DFT results

compound  symmetry  system  functional  remark  result  measured
Ag2FeSnS4  Pmn21, No. 31  -  PET-OMat-S (machine-learned potential)  not the ground state  bulk modulus 56 GPa  -
Nb5Al(010) slab  Cmmm, No. 65  6.8 Å slab  HSE  doubtful: it includes the strain energy of another functional's geometry  surface energy σ 2.75 J m-2  -
CaCu2O3  Pmmn, No. 59  Bi_Cu center, substitution level 1/16  SevenNet-0 (machine-learned potential)  -  substitutional energy -0.40 eV  -
alpha-HoSF  -  -  GGA-PBEsol  -  mean atomic volume 15.7 Å3/atom  volume = 16.11 Å³/atom (diffraction)
C14 SmOs2  -  -  GGA-PBEsol  -  mean atomic volume 17.8 Å3/atom  -
Hf4CN3  C2/m  neutral N vacancy (site 4 of 4), 48-atom cell  GGA-PBEsol  -  N(E) within ~0.4 eV of EF 0.259 states/eV per atom  -
Sr2RhGa  R3m, No. 160  -  r²SCAN  -  N(E) within ~0.4 eV of EF 0.712 states/eV per atom  -
HfPdNiAl  P-6m2  (11-20) surface, 8.3 Å film  r²SCAN  -  work function 4.42 eV  -
Ag3AsS4  I-42m  Se substituting for S, 1 in 32  LDA  doubtful: it includes the strain energy of another functional's geometry  substitutional energy 0.30 eV  -
3R-WS2  -  nanosheet, layer number N = 1  r²SCAN+rVV10  -  calculated lowest direct bandgap 1.967 eV  bulk WS2 (3R, R3m): smallest direct gap = 2.06 eV (77 K, A exciton transition energy, exciton binding not added)
Hf3TaMn4  P4/mmm, No. 123  -  LDA  doubtful  net magnetic moment μ 0.00 μ_B/atom  -
ordered PtTe0.875Se0.125  R3m, No. 160  -  r²SCAN+D3(BJ)  -  N(E) within ~0.4 eV of EF 0.439 states/eV per atom; formation energy referenced to the R-3m phases of PtTe and PtSe 1.389 meV/atom  -